Computed values

formula  symmetry  theory  volume per atom [Å^3/atom]  observed
monoclinic Co₂PtNiSi₄  No. 6  PET-OMat-S (machine-learned potential)  13  -
orthorhombic Co₃Pt₂Cu₃Al₈  No. 25  MACE-MPA-0 (machine-learned potential)  13  -
cubic CuAg₃I₄  No. 215  GFN1-xTB (tight binding)  34  -
trigonal Cd₆S₃TeSe₂  No. 157  CHGNet 0.3.0 (machine-learned potential)  29  -
GaInN2  P3m1  RPBE  14  -
tetragonal ZrHfO₄  No. 119  PET-OMat-S (machine-learned potential)  14  -
orthorhombic InAl₃As₂Sb₂  No. 25  PET-MAD-S 1.6 (machine-learned potential)  27  -
trigonal Sn₃C₂Ge  No. 156  r²SCAN  20  -
monoclinic TiSi₂O₆  No. 5  r²SCAN  14  -
monoclinic Al₃InN₄  No. 12  GGA-PBEsol  9  -
rhombohedral scandia  No. 167  r2SCAN+rVV10  12  Sc2O3 (Ia-3): volume = 11.80 Å³/atom (diffraction)
Sc2AlInSi4O14  C2  SevenNet-0 (machine-learned potential)  11  -
reidite (zirconium silicate)  -  SevenNet-0 (machine-learned potential)  10  volume = 10.09 Å³/atom (diffraction)
orthorhombic PtNiCuZn  No. 25  GGA-PBE  13  -
orthorhombic Y₄SO₅  No. 18  MACE-MPA-0 (machine-learned potential)  16  -
CsZnBAs2O8  P-1  DFT-LDA  15  -